DFT results

| crystal | space group | case | functional | remark | result | expt. |
|---|---|---|---|---|---|---|
| Ca3O2(OH)2 | R-3m | - | r2SCAN+rVV10 | - | formation energy from the elements -2.6 eV per atom | - |
| K3NaCr2O8 | P-3m1 | - | DD-r2SCANH | - | theoretical Eg 6.6 eV | - |
| Er2Ni2Ga | Immm | - | DFT (r2SCAN) | 4f moments left out | net magnetic moment μ 0.0 μB/atom | - |
| AlZrAu2 | Fm-3m | - | DFT (r2SCAN) | - | atomic volume 18 Å³ per atom | - |
| NiCuSb2 | Pnnm | - | DFT (r2SCAN) | - | atomic volume 18 Å³ per atom | NiCuSb2 (P-3m1): volume = 18.26 Å³/atom (diffraction) |
| TiP-type ZrAs | P63/mmc | - | DFT (r2SCAN) | - | crystal density 6.73 g/cm³; ΔE vs. competing phases -221 meV/atom; E_coh 5.61 eV per atom; total DOS at the Fermi energy 0.34 per eV per atom | - |
| antifluorite K2S | - | - | hybrid DFT (HSE06) | - | theoretical smallest direct band-gap energy Eg,dir 3.50 eV | - |
| AlPt2Ba2 | Immm | - | DFT (PBE) | - | net magnetic moment μ 0.0 μB/atom | - |
| 4H-BAs (thickness 20 µm, doping 3.7e15 cm⁻³) | - | - | Band-to-band tunnelling model with HSE06 gap and PBE momentum matrix elements | an upper limit | log₁₀ J_tun at breakdown -20 A/cm² | - |
| FeYBr | P-3m1 | - | r2SCAN+rVV10 | the magnetic order is undecided | net magnetic moment μ 0.4 μB/atom | - |
| CdPd4Ba | Cmmm | - | DFT (r2SCAN) | - | crystal density 9.22 g/cm³; ΔE vs. competing phases 1 meV/atom; E_coh 3.76 eV per atom; total DOS at the Fermi energy 0.44 per eV per atom | - |
| ZrLaN2 | R-3m | - | DFT (r2SCAN) | - | formation energy from the elements -1.8 eV per atom | - |
| Co4W2Rb3As6 | I4/mmm | no spin | DFT (r2SCAN) | - | formation energy from the elements -0.3 eV per atom | - |
| ordered Ba0.2Sr0.8O | I4/m | - | DFT (r2SCAN) | - | theoretical smallest direct band-gap energy Eg,dir 3.09 eV | - |
| MoMgO3(11-1) | C2/m | - | DFT (r2SCAN) | - | E_surf 1.3 J m⁻² | - |
| Zn2Be4Ca3As6 | C2/m | - | hybrid DFT (HSE06) | - | theoretical Eg 1.2 eV | - |
| SnCu2O3 | C2/m | - | DFT (r2SCAN) | - | crystal density 6.30 g/cm³; ΔE vs. competing phases 120 meV/atom; E_coh 4.33 eV per atom | - |
| negatively charged NV center in diamond with two cap germanium atoms, a strain of (−1, +2, +2)% and 0.57% carbon-13 abundance | - | - | VASP (PBE) and PyCCE | - | ¹³C Fermi contact term at C1 98.0 MHz; nuclear-spin quantum memories per color center 0.174; T2* 4.25 µs; Hahn-echo T2 1.70 ms | - |
| HfPS(001) | P4/nmm | - | DFT (r2SCAN) | - | E_surf 0.3 J m⁻² | - |
| alpha-quartz SiO2 | P3221 | - | r2SCAN+rVV10 | - | formation energy from the elements -3.1 eV per atom | formation enthalpy = -910.9 kJ/mol, or -3.147 eV/atom (298 K, Kubaschewski thermochemical tables) |
| Al2CdTe4 | I-42m | - | r2SCAN with spin-orbit coupling | - | r²SCAN band gap including spin–orbit coupling 1.68 eV | - |
| MgPoO3 | Pnma | Li_Mg | the study of a defect (r2SCAN, against HSE06's band edges) | - | defect formation energy at mid-gap under the most favorable growth conditions -0.23 eV | - |
| WZr2B6 | P6/mmm | - | DFT (r2SCAN) | - | atomic volume 10 Å³ per atom | - |
| Sn2Cu2U | P4/nmm | - | DFT (r2SCAN) | - | formation energy from the elements -0.2 eV per atom | - |